{"compound": "orthorhombic BaSrSn2O4", "space_group": "Pmm2, #25", "method": "DFT-r2SCAN", "remark": "doubtful", "effective mass of electrons [m₀]": 0.81}
{"compound": "hexagonal Sr2Au2PAs", "space_group": "P-6m2, #187", "system": "neutral V_{Au} center (next to 3 P), 24-atom cell, μ_i = μ_i(pure element)", "method": "DFT (LDA)", "remark": "doubtful: it includes the strain energy of another functional's geometry", "ΔE_f [eV]": 1.20}
{"compound": "NiAs-type IrSn", "space_group": "P63/mmc", "method": "DFT-HSE06", "electronic DOS in a window of about ±0.4 eV centered on the Fermi energy [states/eV per atom]": 0.306}
{"compound": "tetragonal TiNb2Sb", "space_group": "P4_2/mmc, #131", "system": "Pb_{Sb} center, on 1 of 8 sublattice sites", "method": "HISS", "electronic DOS in a window of about ±0.4 eV centered on the Fermi energy [states/eV per atom]": 0.756}
{"compound": "Co6Pd", "space_group": "P-3m1", "method": "DFT-HSE06", "remark": "doubtful", "ΔH_f [eV/atom]": -0.18}
{"compound": "triclinic Sn2Si5Ge7", "space_group": "P1, #1", "system": "neutral Si_{Sn} center (site 1 of 2), 28-atom cell, μ_i = μ_i(pure element)", "method": "vdW-DF3-opt1", "remark": "doubtful: it includes the strain energy of another functional's geometry", "ΔE_f [eV]": -0.12}
{"compound": "tetragonal K4H3F", "space_group": "I4/mmm, #139", "method": "SevenNet-0+D3(BJ) (machine-learned potential)", "elastic modulus C44 [GPa]": 10.12, "VRH Poisson's ratio": 0.292, "polycrystalline P-wave velocity [km s⁻¹]": 4.899, "speed of sound (shear waves, polycrystal) [km s⁻¹]": 2.657, "Θ_D (elastic) [K]": 321.2}
{"compound": "RhAg8", "space_group": "I4/mmm", "method": "MACE-MPA-0 (machine-learned potential)", "V/N [Å^3/atom]": 17.5}
{"compound": "tetragonal CaAgAl6", "space_group": "P4/mmm, #123", "system": "Pb_{Al} center (4-fold site), on 1 of 24 sublattice sites", "method": "DFT-r2SCAN", "energy of substitution [eV]": 0.97}
{"compound": "orthorhombic CdHgSSe(100) surface", "space_group": "Pmn2_1, #31", "system": "8.5 Å thick film", "method": "DFT (LDA)", "E_vac − E_CBM [eV]": 4.84}
{"compound": "tetragonal Hf2Cu2Ga(100) surface", "space_group": "P4/mbm, #127", "system": "13.0 Å thick film", "method": "DFT-PBEsol", "surface energy [J m⁻²]": 2.09}
{"compound": "trigonal TaAlN2(11-20) surface", "space_group": "P3m1, #156", "system": "9.3 Å thick film", "method": "DFT-PBEsol", "WF [eV]": 3.47}
{"compound": "Mg2Sc2Cu", "space_group": "I4/mmm", "system": "(110) surface, 9.2 Å film", "method": "DFT-r2SCAN", "surface energy [J m⁻²]": 1.13}
{"compound": "cubic TiW2Mn", "space_group": "F-43m, #216", "method": "DFT-HSE06", "electronic DOS in a window of about ±0.4 eV centered on the Fermi energy [states/eV per atom]": 0.641}
{"compound": "monoclinic Y6Sb5Se(010) surface", "space_group": "C2/m, #12", "system": "19.2 Å thick film", "method": "HSE03", "computed band gap [eV]": 0.00}
{"compound": "monoclinic Ag2CdHg3Al2S8", "space_group": "C2, #5", "method": "DFT-r2SCAN", "effective mass of electrons [m₀]": 0.17}
{"compound": "orthorhombic BaHg2", "space_group": "Imma, #74", "method": "DFT-r2SCAN", "cell parameter a [angstrom]": 5.192, "length of lattice vector b [angstrom]": 8.144, "c-axis length [angstrom]": 8.936}
{"compound": "orthorhombic Bi3InTe6", "space_group": "Cmc2_1, #36", "system": "neutral V_{Bi} center (site 1 of 2), 40-atom cell, μ_i = μ_i(pure element)", "method": "PET-OMat-S (machine-learned potential)", "ΔE_f [eV]": 1.21}
{"compound": "rhombohedral Ta3W(0001) surface", "space_group": "R-3m, #166", "system": "5.6 Å thick film", "method": "TM", "computed band gap [eV]": 0.00}
{"compound": "NiAs-type SnCu", "system": "Au_{Sn} center, on 1 of 16 sublattice sites", "method": "DFT-r2SCAN", "electronic DOS in a window of about ±0.4 eV centered on the Fermi energy [states/eV per atom]": 0.304}
{"compound": "tetragonal Sr2SnO4", "space_group": "P4_2/ncm, #138", "system": "P_{Sn} center, on 1 of 4 sublattice sites", "method": "DFT-HSE06", "remark": "doubtful", "total spin moment m_s of the cell [μ_B]": 0.500, "maximum local spin moment [μ_B]": 0.110}
{"compound": "monoclinic SrCa5Se6(010) surface", "space_group": "C2/m, #12", "system": "12.6 Å thick film", "method": "DFT-HSE06", "surface energy [J m⁻²]": 0.85}
{"compound": "Li3SmBi2", "space_group": "P-3m1", "method": "SevenNet-0 (machine-learned potential)", "V/N [Å^3/atom]": 23.6, "experiment": "volume = 22.88 Å³/atom (200 K, diffraction)"}
{"compound": "tetragonal La2Zn2In(100) surface", "space_group": "P4/mbm, #127", "system": "10.8 Å thick film", "method": "r²SCAN+SOC", "electronic DOS in a window of about ±0.2 eV centered on the Fermi energy [states/eV per atom]": 0.816}
{"compound": "tetragonal Mo2Si", "space_group": "I4/mcm, #140", "method": "DFT-r2SCAN", "electronic DOS in a window of about ±0.4 eV centered on the Fermi energy [states/eV per atom]": 0.691}
{"compound": "rhombohedral GeSi7", "space_group": "R-3m, #166", "system": "As_{Ge} center, biaxially strained by +0.8% in the (0001) plane ({111} in cubic notation), substituted fraction 1/4", "method": "DFT-HSE06", "remark": "doubtful: it includes the strain energy of another functional's geometry", "energy of substitution [eV]": -0.43}
{"compound": "trigonal RbGeSbBr6", "space_group": "P312, #149", "system": "neutral V_{Br} center, 27-atom cell, μ_i = μ_i(pure element)", "method": "AM05", "remark": "doubtful: it includes the strain energy of another functional's geometry", "ΔE_f [eV]": 2.43}
{"compound": "monoclinic Mg4CuIn(010) surface", "space_group": "C2/c, #15", "system": "12.4 Å thick film", "method": "DFT-PBEsol", "surface energy [J m⁻²]": 0.65}
{"compound": "RbTl2F7", "space_group": "Cmmm", "method": "DFT-PBEsol", "effective mass of electrons [m₀]": 0.40}
{"compound": "rhombohedral NaBa3NbO6", "space_group": "R-3c, #167", "system": "neutral Ba_{i} center, 44 atoms per supercell", "method": "DD-RSH-CAM", "computed E_LUMO − E_HOMO [eV]": 0.000}
{"compound": "cubic spinel ZnGa2O4", "system": "P_{O} center, on 1 of 16 sublattice sites", "method": "MACE-MPA-0 (machine-learned potential)", "energy of substitution [eV]": 5.52}
{"compound": "monoclinic In5As2Sb3", "space_group": "Cm, #8", "method": "r²SCAN+rVV10", "remark": "doubtful: it includes the strain energy of another functional's geometry", "ΔH_f [eV/atom]": -0.25}